DFT results

[r2SCAN+rVV10] AgKO in Cmme: volume = 19.4 Å³ per atom [observed: AgKO (I-4m2): volume 22.20 Å³/atom (diffraction)]
[r2SCAN, for the best-conducting or the mean polarisation] ThAl2C2 in P-3m1, wavelength: 633, thickness: 10: energy of the lowest plasmon for the best-conducting or the mean polarisation = 1.77 eV
[r²SCAN] F5LuMg in C2/c: density = 5.13 g/cm³, energy above competing phases = 45 meV/atom, cohesive energy = 5.60 eV/atom
[r²SCAN] CsIr2P2 in I4/mmm: phonon-limited resistivity at 300 K along the best direction in r2SCAN = 15.17 μΩ cm, ratio of the highest to the lowest resistivity by direction in r2SCAN = 8.59, phonon-limited resistivity at 77 K by Ziman's formula in r2SCAN = 2.96 μΩ cm, rise of the phonon-limited resistivity with temperature at 300 K in r2SCAN = 0.39 % per K, Drude lifetime of the electrons at 300 K in r2SCAN = 19.5 fs, plasma energy in r2SCAN = 3.42 eV
[anisotropic Eliashberg theory in PBEsol] CaGaSi in P-6m2: superconducting temperature by anisotropic Eliashberg theory = 7.3 K
[r2SCAN+D4] HfO6Sb2 in P3: net magnetic moment = 0.00 μB per atom
[r²SCAN] IrSiV6 in Pm-3: formation energy = -0.52 eV per atom
[GGA-PBEsol] AcGaO3 in Cm (remark: without LO-TO splitting): highest zone-center phonon frequency = 635 cm⁻¹
[r²SCAN] Cl2IK in P63/mmc: formation energy = -1.21 eV per atom
[rev-vdW-DF2] NaBBr4 in Cmcm: net magnetic moment = 0.00 μB per atom
[r²SCAN] BaS4Ta2 in P212121: least direct gap in r2SCAN, from whose bands the model starts = 0.84 eV
[r²SCAN] KNa2Sb4Zn2 in P4/nmm: density = 4.74 g/cm³, energy above competing phases = 45 meV/atom, cohesive energy = 2.16 eV/atom, states at Fermi level = 0.26 per eV per atom